Calculated properties

[r2SCAN] Pd4Ag3Te in I4/mmm, No. 139, neutral Ag-site vacancy (14-fold site), 32-site supercell: near-Fermi-level density of states (DOS, window half-width ≈ 0.4 eV) = 0.423 states/eV per atom
[r2SCAN] SnSiGe2 in Pmm2, No. 25, neutral Sn antisite on the Si site (site 3 of 3), 32-atom simulation cell, with respect to the elemental phases: formation enthalpy = -0.11 eV
[r2SCAN+rVV10] Ti3Ru3Ni2Al2 in Amm2, No. 38, (010) face, 6.2 Å slab: near-Fermi-level density of states (DOS, window half-width ≈ 0.2 eV) = 0.719 states/eV per atom
[r2SCAN+rVV10] MnBiVO5 in P-1, No. 2, substitutional W on the vanadium site, sublattice concentration 1/4: calculated HOMO-LUMO energy gap ΔEHL = 0.342 eV
[HSE06] AlB2-type MnB2, substitutional Be on the Mn site, sublattice concentration 1/8: near-Fermi-level density of states (DOS, window half-width ≈ 0.4 eV) = 0.096 states/eV per atom, spin polarization around the Fermi energy = -9.93 %, net spin magnetisation per cell = 4.781 Bohr magnetons, largest atomic spin magnetic moment = 3.738 Bohr magnetons
[r2SCAN] Rb2PdPtO4 in Pm, No. 6, neutral Pt-site vacancy, 32-site supercell (remark: doubtful: the average over energy may be far from the value at the Fermi level itself, and can even change the other way): near-Fermi-level density of states (DOS, window half-width ≈ 0.4 eV) = 0.728 states/eV per atom
[r2SCAN] Sc3PTe in P-1, neutral O interstitial, 30-atom cell: maximum host-atom displacement = 0.193 Å
[r2SCAN+D3(BJ)] TiMo3S4Se4 in P3m1, No. 156, substitutional Br on the S site (site 1 of 4), sublattice concentration 1/16: cell parameter a = 3.280 Å, unit-cell edge length c = 25.29 Å, average nearest-neighbor distance at the 3-coordinate dopant site = 2.630 Å, change in average atomic volume = 0.838 %
[r2SCAN] enargite-type Cu3PSe4, substitutional Fe on the Cu site (site 2 of 2), sublattice concentration 1/12: net spin magnetisation per cell = 3 Bohr magnetons, largest atomic spin magnetic moment = 2.988 Bohr magnetons
[AM05] FeAgO4 in I4_1/a, No. 88: near-Fermi-level density of states (DOS, window half-width ≈ 0.4 eV) = 0.493 states/eV per atom
[vdW-DF-cx] Na2LiTaS4 in P-42m, neutral Li vacancy, 32-atom cell: net spin magnetisation per cell = 1 Bohr magnetons, largest atomic spin magnetic moment = 0.197 Bohr magnetons
[LDA] Hf2Ti2Se5Te3 in Pm, No. 6, 2D sheet, 2L: near-Fermi-level density of states (DOS, window half-width ≈ 0.2 eV) = 0.317 states/eV per atom
[r2SCAN] LaPt2SnP in P4/nmm, No. 129, (110) face, 4.5 Å slab: γ_surf = 0.91 J/m^2
[SCAN] W4Ag in I4/m, No. 87, substitutional Pd on the Ag site, sublattice concentration 1/5: near-Fermi-level density of states (DOS, window half-width ≈ 0.4 eV) = 0.756 states/eV per atom
[AM05] ZrTiGe in P-62m, No. 189 (remark: doubtful: it includes the strain energy of another functional's geometry): mixing enthalpy with respect to P-62m Zr2Ge and P-62m Ti2Ge = 154.7 meV/atom
[HSE12s] tetragonal CsSrCl3: calculated minimum direct energy gap = 6.678 eV
[r2SCAN] K2ThF6 in P-62m, No. 189: cell parameter a = 6.561 Å, unit-cell edge length c = 3.818 Å [measured: a = 6.565, c = 3.815 Å (β1, hexagonal)]
[r2SCAN] TaNbW4 in P-1, No. 2: aggregate shear-wave velocity VS = 2.710 km/s, θD from elastic constants = 354.1 K
[DD-r2SCANH] wolframite-type MgWO4 in P2/c, Mn substituting for W, 1 in 4 (remark: doubtful): calculated largest energy gap near the Fermi level = 2.946 eV [measured: undoped MgWO4 (wolframite, monoclinic, P2/c): band gap 4.06 eV]
[PBEsol] SnGeC3Si7 in Cm: near-Fermi-level density of states (DOS, window half-width ≈ 0.4 eV) = 0.247 states/eV per atom, mixing enthalpy with respect to Cm SnGe4Si7 and Cm SnC4Si7 = -0.056 meV/atom
[PBEsol] Co2PtNi3 in C2/m, No. 12: cell parameter a = 8.715 Å, unit-cell parameter b = 5.032 Å, unit-cell edge length c = 6.828 Å
[LDA] Cr2AgS4 in I4_1/amd, No. 141, substitutional Hg on the Ag site, sublattice concentration 1/4: near-Fermi-level density of states (DOS, window half-width ≈ 0.4 eV) = 0.392 states/eV per atom, spin polarization around the Fermi energy = 83.21 %, net spin magnetisation per cell = 21.09 Bohr magnetons, largest atomic spin magnetic moment = 3.011 Bohr magnetons
[PBEsol] BaAgAlGaSn in C2, No. 5: cell volume per atom = 24.2 Å^3/atom
[PBEsol] Y2ScWHf3N8 in C2/m, No. 12: cell volume per atom = 12.5 Å^3/atom